First-principles data

[DFT (r2SCAN)] Na2ZrTeO6 [P21/c]: ΔEf = -2.25 eV per atom
[DFT (r2SCAN)] PbNbS2 [P-3m1]: mean atomic volume = 22.3 A^3/atom
[r2SCAN solubility by mass action in a pair-diffusion simulation] Si:As (60 nm, 4×10²⁰ cm⁻³) on Si:B (5×10¹⁸ cm⁻³) annealed for 5 s at 1150 °C with 1.6× interstitials: activated dopant concentration at the surface = 15.1 10¹⁹ cm⁻³
[r2SCAN+rVV10] monoclinic GaTe: mean atomic volume = 30.4 A^3/atom [lab value: volume 29.94 Å³/atom (diffraction)]
[r2SCAN] (Mg, Ge)-codoped GaN (10^17.2 and 10^16.75 cm⁻³, respectively) grown at 700 °C, an anion share of 1 and a hydrogen partial pressure of 10^0 bar (remark: hydrogen from H2 or its compound with the anion, whichever gives it the lower chemical potential): position of the Fermi level at 300 K = 0.230 eV, acceptor energy level = 0.218 eV
[DFT (r2SCAN)] AgBiW2O8 [I-4]: ΔEf = -1.87 eV per atom
[DFT (PBEsol)] NbC on eleven AlN monolayers on GaN at a strain of +0%, with In located in channel plane 2 (remark: planes in order from the GaN): sheet carrier density ns = 19.9 10¹²/cm², ⟨ΦB⟩ = 1.98 eV, minimum nitride-plane buckling = 0.56 Å, depth of the channel electron gas = 3.63 Å, subband level spacing ΔE_sub = 0.831 eV
[r2SCAN+rVV10] matlockite-type SrIF (remark: no self-trapped carrier was found): self-trapping energy of the electron polaron = 0.00 eV
[vdW-DF3-opt2] CsAsO3 [R-3]: energy above the convex hull of competing phases = 130 meV/atom
[r2SCAN+rVV10] ordered CsI0.5Br0.5 [P4/mmm]: mean atomic volume = 42.6 A^3/atom
[DFT (r2SCAN)] Chevrel-phase TlMo6S8, (01-12) facet: WF = 5.30 eV
[r2SCAN+rVV10] Zn2HfS4 [P-3m1]: ΔEf = -1.21 eV per atom
[DFT (r2SCAN)] MgMo2CN2 [P63/mmc]: mean atomic volume = 9.9 A^3/atom
[DD-r2SCANH with spin-orbit coupling] wolframite-type ScTaO4: computed energy band gap = 6.60 eV
[DFT (r2SCAN)] Tl7Se2Br3 [P21/m]: computed energy band gap = 1.13 eV
[HSE06+D3] YBi2O4F [R-3m]: net magnetization = 0.00 Bohr magnetons per atom
[PBE-D3] GeH2(OMe)2, 200 °C: transition-state (TS) energy for the reaction on oxide = 0.26 eV, reaction energy on the oxide surface = -0.15 eV, log10 of the selectivity toward oxide = 0.13, base-10 logarithm of the exposure in Pa·s needed to coat the hole = 5.24
[DFT (r2SCAN)] Ac3Pd2As2 [R-3m], (10-17) facet: γ_surf = 0.71 J/m2
[the study of a defect (r2SCAN, against HSE06's band edges)] AgBe2InTe4 [I-4], H at an interstitial site: E_f(defect) at EF = (EV + EC)/2 for the most favorable chemical potentials = 1.88 eV, defect formation energy of interstitial hydrogen in the +1 charge state for EF at the top of the valence band = 1.07 eV
[DFT (PBEsol)] PaTe2 [P-3m1]: ΔEf = -0.66 eV per atom
[DFT (r2SCAN)] UPt2Si2 [P4/nmm]: ρ_calc = 12.97 g/cc, energy above the convex hull of competing phases = -104 meV/atom, E_coh per atom = 6.21 eV per atom, N(EF) = 0.48 per eV per atom
[PBEsol] HfO2: monoclinic HfO2 with 2 Al added, and 2 Hf and 1 O removed, structure 3ec0bc: energy referenced to the starting point = 0.22 eV
[PBEsol] Al2O3: α-Al2O3 with 1 C, 2 O and 2 H added, and 1 Al removed, in charge state −1, structure e7ac86: energy referenced to the starting point = -2.80 eV
[DFT (r2SCAN)] SrPbO2F2 [P-4m2]: computed energy band gap = 0.91 eV